Calculated properties

## HfZrSn2Se4Te4 [C2/m]
DFT (LDA) results
calculated bandgap energy: 0.00 eV

## LuSe4Ta [#13]
rev-vdW-DF2 results
heat of formation: -1.04 eV per atom

## Hg4S3Se3Zn2 [#156], -1.5% (0001) biaxial strain
DFT (r2SCAN) results
lowest zone-center optical phonon frequency (negative if imaginary): 14.18 1/cm

## SeO2 [P42/mbc], -1% biaxial strain in the (001) plane
HISS results
calculated bandgap energy: 5.83 eV

## AsCd2Sb3Si2 [#5]
DFT (r2SCAN) results
calculated bandgap energy: 0.57 eV

## CdPbF6 [R-3], on the lattice of CdRhF6
DFT (r2SCAN) results
lowest zone-center optical phonon frequency (negative if imaginary): 76.48 1/cm

## In2O5Si [#63]
DFT-PBEsol results
calculated smallest valence-to-conduction band gap at the same k-point: 2.053 eV

## C2N4SrZn [#63]
DFT-PBEsol results
Debye characteristic temperature from elastic data: 326.9 K

## zinc telluride, +0.75% (111) biaxial strain
DFT-PBEsol results
remark: without LO-TO splitting
maximum zone-center phonon frequency (no LO-TO splitting): 180 1/cm
observed: unstrained ZnTe (zinc blende, F-43m): highest zone-centre phonon = 177 cm⁻¹ (single crystal, 300 K, off-resonance Raman)

## rutile niobium dioxide
PBEsol+DMFT results
largest local d moment surviving at long times in the paramagnet: 0.150 μB
maximum instantaneous local moment of a d shell: 1.438 μB
mass enhancement m*/m: 1.167

## CdPtSn2O6 [Cmmm], -0.75% uniaxial strain along [001]
DFT-PBEsol results
remark: without LO-TO splitting
maximum zone-center phonon frequency (no LO-TO splitting): 705 1/cm

## Li2O4SbTl [#121]
r2SCAN+D4 results
static relative permittivity: 12.4

## Au2Nb3 [#139], uniaxial strain ∥ [100]: -1.5%
PET-OMat-S (machine-learned potential) results
lowest zone-center optical phonon frequency (negative if imaginary): 82.34 1/cm

## As4Cs3H4Rb [#1]
hybrid DFT (HSE06) results
calculated bandgap energy: 1.14 eV

## 3R-niobium disulfide, -0.5% (0001) biaxial strain
GFN1-xTB (tight binding) results
remark: doubtful: it relaxed to a cell whose proportions differ from the given one's by over 8%
density of states N(E) averaged over approximately EF ± 0.2 eV: 1.385 states/eV per atom
average electron speed at the Fermi level: 1.175 10⁵ m/s
E_strain: 0.104 meV per atom
average in-plane normal stress (+ tensile, − compressive): -0.703 GPa

## stannite Cu2GeHgTe4 [#121]
DFT-PBEsol results
Voigt–Reuss–Hill shear modulus: 21.26 GPa
Young's modulus (Voigt–Reuss–Hill average): 56.37 GPa
elastic stiffness c11: 72.72 GPa
elastic stiffness c12: 45.17 GPa
elastic stiffness c13: 45.15 GPa
elastic stiffness c33: 69.31 GPa

## In2Mg3Se6 [#146]
PBEsol+D3 results
atomic volume: 26.7 Å³ per atom

## barium aluminum niobate [#225], +2.4% [111] uniaxial strain, lateral dimensions fixed
rMS-RPBEl results
E_strain: 6.741 meV per atom
axial stress under uniaxial loading (tensile positive): 7.236 GPa

## Au4Cr [#12], +4.5% (001) biaxial strain
MS-PBEl results
magnetization M: 0.00 μB/atom

## ordered InSe0.75S0.25 [#160]
rVV10 results
Voigt–Reuss–Hill shear modulus: 14.47 GPa
Young's modulus (Voigt–Reuss–Hill average): 37.22 GPa
elastic stiffness c11: 63.07 GPa
elastic stiffness c12: 21.15 GPa
elastic stiffness c13: 15.71 GPa
elastic stiffness c33: 38.41 GPa

## PPd2 [#225], in the Cu2P lattice
DFT (LDA) results
density of states N(E) averaged over approximately EF ± 0.2 eV: 0.577 states/eV per atom
average electron speed at the Fermi level: 6.452 10⁵ m/s

## AlZr2 [#140]
DFT-PBEsol results
basal-plane ρe-ph at 300 K: 58.75 uOhm cm
c-axis ρe-ph at 300 K: 36.71 uOhm cm
λ: 0.613
electron mean free path λ (300 K): 2.707 nm
observed: AlZr2 (phase not stated): resistivity = 80 μΩ cm (293 K)

## gamma-titanium aluminide [#123], shear strain of +2.4% between the [001] and [110] directions
EAM (force field) results
lowest zone-center optical phonon frequency (negative if imaginary): 268.6 1/cm

## Ti2WNi [Fm-3m], +1% uniaxial strain along [001]
DFT (r2SCAN) results
density of states N(E) averaged over approximately EF ± 0.2 eV: 0.446 states/eV per atom
average electron speed at the Fermi level: 3.194 10⁵ m/s
E_strain: 1.027 meV per atom
axial stress under uniaxial loading (tensile positive): 2.255 GPa

## Sc3Ga2N5 [R-3m], on the lattice of Sc3In2N5
BEEF-vdW results
calculated bandgap energy: 1.10 eV

## tungsten dinitride [#227], +3.6% (001) biaxial strain
DFT (LDA) results
E_strain: 20.69 meV per atom
average in-plane normal stress (+ tensile, − compressive): 3.865 GPa

## cadmium indium sulfide [#87]
PET-OMat-S (machine-learned potential) results
atomic volume: 28.0 Å³ per atom
observed: CdIn2S4 (Fd-3m): volume = 22.48 Å³/atom (diffraction)

## FeI4Na [#82]
r2SCAN50 results
magnetization M: 0.00 μB/atom

## CdN2Na4 [#166]
rMS-RPBEl results
calculated smallest valence-to-conduction band gap at the same k-point: 0.652 eV

## CaNiRuSi2 [I-4m2]
WC results
remark: doubtful: it includes the strain energy of another functional's geometry
heat of formation: -0.71 eV per atom

## GaMoO4F [P4/nmm], at 8 GPa
GW (G0W0 from HSE06) results
calculated smallest valence-to-conduction band gap at the same k-point: 6.149 eV

## ordered InAs0.75Sb0.25 [#160], -0.5% (0001) biaxial strain
GFN1-xTB (tight binding) results
remark: without LO-TO splitting
maximum zone-center phonon frequency (no LO-TO splitting): 229 1/cm